Simulation summary

| Compound | Symmetry | System | experiment | Method | Result |
|---|---|---|---|---|---|
| LaRh3Pb2 | No. 191 | neutral Rh monovacancy (V_Rh), in the rhodium-rich limit | - | DFT-r2SCAN | E_f 0.45 eV |
| Cu7Si(10-10) | No. 187 | - | - | DFT-r2SCAN | surface energy 1.43 J/m2 |
| CaAg2Se2(10-11) | No. 164 | atoms: as cut | - | band alignment in G0W0 (on r²SCAN's bands) | E_vac − E_VBM at the G0W0 level 4.98 eV; E_vac − E_CBM (G_0W_0) 3.31 eV |
| LuCuGa2(021) | No. 63 | - | - | DFT-r2SCAN | workfunction 3.48 eV |
| ilmenite-type TlSbO3 | R-3 | - | TlSbO3 (P6322): volume = 17.40 Å³/atom (diffraction) | vdW-DF-cx | atomic volume 17.7 Å³ per atom |
| W31Sn | Fm-3m | (111) surface | - | DFT-r2SCAN | surface energy 3.43 J/m2 |
| Hg2Sn2SbP3 | C2 | elements: metals | - | r²SCAN+rVV10 | lowest E_f (antisite pair) 0.63 eV |
| Ca3ZnV12O32 | No. 12 | - | - | DFT-HSE06 | mass density 3.47 g cm⁻³; decomposition energy (negative if stable) 28 meV/atom |